With HSE06, we obtain for Ag4S3 [I41/amd] a near-Fermi-level density of states (DOS, window half-width ≈ 0.4 eV) of 0.329 states/eV per atom.
Calculations on CrAlF6 [Fm-3m] with HSE06 yield a calculated band gap E_g of 5.28 eV.
Calculations on CuAl3P2Se2 [P-4m2] with HSE06 yield a calculated minimum vertical band gap of 1.927 eV, a G_Hill of 38.28 GPa, a Young's modulus (Voigt–Reuss–Hill average) of 98.67 GPa, an elastic tensor component C11 of 142.7 GPa, an elastic tensor component C12 of 34.74 GPa and an elastic tensor component C13 of 59.50 GPa.
Calculations on Lu6Ga2N [Fm-3m] with MACE-MPA-0 (machine-learned potential) yield a B_0 of 60 GPa.
Calculations on ScF3 (scandium trifluoride) [P63/mmc] with HSE06+BSE yield a ground-state direct-exciton binding energy of 1.359 eV, a lowest bright exciton energy of 6.285 eV and an index of refraction n at a wavelength of 589 nm accounting for electron-hole attraction of 1.875. When ScF3 (Pm-3m) is measured, the refractive index is 1.401 (at 589 nm).
With HSE06, we obtain for Ba2HfNbO6 [Fm-3m] (biaxial ε_∥ = +3%, (111) plane) a near-Fermi-level density of states (DOS, window half-width ≈ 0.2 eV) of 0.199 states/eV per atom.
Calculations on ordered RbI1.5Br0.5 [C2/m] with PBEsol yield an E_form of -1.18 eV per atom.
Calculations on Pt8Zr [I4/mmm] (on the lattice of Pt8Al) with v2-sregTM yield a near-Fermi-level density of states (DOS, window half-width ≈ 0.2 eV) of 0.865 states/eV per atom.
Calculations on ferroelectric orthorhombic hafnium dioxide with PBEsol yield an elastic-constant Debye temperature T_D of 498.8 K. Experiment gives HfO2 (P21/c) a Debye temperature of 484 K (polycrystal, from elastic constants, from sonic-resonance elastic moduli).
With r²SCAN, we obtain for ZnHfO3 [R-3] a volume per atom of 11.5 A^3/atom.
Calculations on SrSn2Te3 [Immm] with GW (G0W0 from HSE06) yield a calculated band gap E_g of 0.95 eV.
With HSE06, we obtain for Mg4Sn3Se5Te2 [R3m] (remark: doubtful: it includes the strain energy of another functional's geometry) an E_form of -0.83 eV per atom.